barium iron tantalate (Ba2FeTaO6) in P4/mmm, #123 | PBE (remark: not the ground state) | net magnetization 0.41 μB per atom
Co2NCl in P3m1, #156 | PBEsol (remark: doubtful) | net magnetization 0.28 μB per atom
La2ScTiO6 in Pm, on the lattice of La2LuScO6 | PBE | net magnetization 0.10 μB per atom
Rh-Co-Cu-Ni compound RhCoCuNi in Cm, #8 | PBE | net magnetization 0.82 μB per atom
Fe-Ni-Cd-Zn compound FeNiCdZn in Pmm2, #25, +2.4% (001) biaxial strain, out-of-plane dimension fixed | revPBE | net magnetization 0.79 μB per atom
Fe-Co-Pt compound Fe3Co3Pt2 in Pmmm, #47 | PBEsol | net magnetization 1.76 μB per atom
Fe3Co3Si2 in R3m | BLYP | net magnetization 1.30 μB per atom; vs measured: Fe1.5Co1.5Si (alloy, Fm-3m): saturation moment per atom 1.405 μB (1.8 K, SQUID magnetometry)
wolframite-type nickel tungsten oxide, FM spin arrangement | PBE | net magnetization 0.33 μB per atom
manganese disulphide (MnS2) in Pnnm, #58, +1.5% uniaxial strain parallel to [100] | PBEsol | net magnetization 0.00 μB per atom
strontium ruthenium niobium oxide Sr2RuNbO6 in P4/mmm, #123, -1% uniaxial strain parallel to [001] | PBEsol | net magnetization 0.06 μB per atom
CoAgAl2 in P4mm | LDA | net magnetization 0.14 μB per atom
BaVGe2O7 in Cmcm | PBE+U | net magnetization 0.09 μB per atom
Lu-Sm-In compound LuSmIn2 in Fm-3m, #225 | r²SCAN (remark: not the ground state) | net magnetization 1.48 μB per atom
VPtSSe3 in P3m1, +4.5% shear strain between [1-100] and [0001] | PBE+D3(BJ) | net magnetization 0.21 μB per atom
Mn-Pt-Ni compound MnPtNi6 in P4/mmm, #123 | WC | net magnetization 0.85 μB per atom
barium vanadium ruthenium oxide Ba2VRuO6 in P4/mmm, #123 | PBE (remark: doubtful) | net magnetization 0.15 μB per atom